{"compound": "orthorhombic C2CuN3", "space_group": "No. 63", "system": "+2% biaxial (010) strain at constant perpendicular cell length", "method": "DFT-LDA", "remark": "doubtful: it relaxed to a cell whose proportions differ from the given one's by over 8%; without LO-TO splitting", "maximum zone-center phonon frequency (no LO-TO splitting) [cm^-1]": 2404, "expt.": "unstrained C2CuN3 (Cmcm): highest zone-centre phonon 2294 cm⁻¹ (powder, Raman and infrared spectroscopy)"}